Calculated properties

HSE06 hybrid DFT gives RuSi [P63/mmc] (remark: doubtful: it includes the strain energy of another functional's geometry) a formation energy from the elements of -0.57 eV per atom. When RuSi (phase not stated) is measured, the formation enthalpy is -67 kJ/mol, or -0.347 eV/atom (298 K).

MACE-MPA-0 (machine-learned potential) predicts that Co3ScZr2 [#71] has a bulk elastic modulus of 129 GPa.

HSE06 hybrid DFT predicts that SrNiBr6 [R-3] has an atomic volume of 29.9 Å³ per atom.

r2SCAN+rVV10 gives NiPt2Fe3Mn2 [#25] (remark: not the ground state) a mean density of states in a window of roughly ±0.2 eV centred on EF of 0.569 states/eV per atom, a degree of spin polarisation around EF of -47.62 % and a largest single-site spin moment (m_max) of 3.922 μ_B.

GGA-PBEsol predicts that AgSO4 [I-4] has a formation energy from the elements of -0.98 eV per atom.

r2SCAN meta-GGA gives 1T-HfS2 [P-3m1] (+2% uniaxial strain along [0001]) a direction-averaged hole mass mh (harmonic mean) of 0.357 mₑ.

r2SCAN meta-GGA predicts that IrNbSi [#62] (in the unit cell of ZrIrSi) has a mean density of states in a window of roughly ±0.4 eV centred on EF of 0.400 states/eV per atom, a Hill shear modulus of 98.61 GPa, an E_VRH of 249.8 GPa, a Hill-averaged Poisson ratio of 0.267, a polycrystalline longitudinal sound velocity of 5.354 km/s and a transverse acoustic velocity vT in polycrystalline form of 3.020 km/s.

GGA-PBEsol gives InAuPd2 [#123] an atomic volume of 16.2 Å³ per atom.

HSE06 hybrid DFT predicts that SnZnAsP [#24] has a longest P–neighbour distance in the first coordination sphere of 2.532 Å.

GGA-PBEsol gives γ-brass In4Cu9 (at 2.5 gigapascals) a mean density of states in a window of roughly ±0.4 eV centred on EF of 0.188 states/eV per atom.

mBEEF predicts that Sc4Ca2BaO9 [#166] has an electron band mass of 0.74 mₑ.

HSE06 hybrid DFT gives CsMnI3 [Pm-3m] an electron band mass of 0.23 mₑ.

TASK gives tetrabromosilane (SiBr4) [#217] (at 0.5 gigapascals) an electron band mass of 1.64 mₑ.

MACE-MPA-0 (machine-learned potential) predicts that Ag2FeSc6 [#38] (remark: doubtful; without LO-TO splitting) has a top zone-centre optical mode of 210 1/cm.

HSE06 hybrid DFT predicts that CuPtRhTi [#47] (at 1.5 gigapascals) has a mean density of states in a window of roughly ±0.2 eV centred on EF of 0.145 states/eV per atom.

HSE06 hybrid DFT gives chalcopyrite magnesium germanium phosphide (at 3 gigapascals) an atomic volume of 21.1 Å³ per atom.

GGA-PBEsol predicts that cesium uranyl tetrachloride (Cs2UO2Cl4) [#12] (remark: without LO-TO splitting) has a top zone-centre optical mode of 885 1/cm. Measurements on it find a highest zone-centre phonon of 922 cm⁻¹ (infrared spectroscopy).

GGA-PBEsol gives Si3GeC6 [Cm] (-1.2% uniaxial strain along [100]) an atomic volume of 9.7 Å³ per atom.

MACE-MPA-0 (machine-learned potential) gives BiScMg2O6 [#146] an atomic volume of 12.0 Å³ per atom.

PBE0 gives Al2ScLaO6 [#164] a calculated direct band gap of 6.062 eV and a median energy of optical transitions of 11.88 eV.

HSE06 hybrid DFT gives CdPbSSe [#10] a calculated energy gap of 0.00 eV.

PET-OMAD-S+D3(BJ) (machine-learned potential) predicts that ordered Mg0.4Cd0.4Zn0.2S [#1] (P1 ordering, 60% unlike pairs) has a Hill shear modulus of 18.31 GPa, an E_VRH of 50.22 GPa, an ω_max(Γ) of the simulation cell of 371.3 1/cm, a configurational energy (Cm ordering taken as zero) of -1.919 meV per atom, a Hill-averaged Poisson ratio of 0.372 and a polycrystalline longitudinal sound velocity of 4.878 km/s.

GGA-PBEsol gives GaScAg2S4 [#121] a calculated direct band gap of 1.332 eV.

HISS predicts that In3Cu4Ni4Co [#156] (at 3 gigapascals) has a mean density of states in a window of roughly ±0.4 eV centred on EF of 0.281 states/eV per atom, a degree of spin polarisation around EF of -7.40 % and a largest single-site spin moment (m_max) of 2.059 μ_B.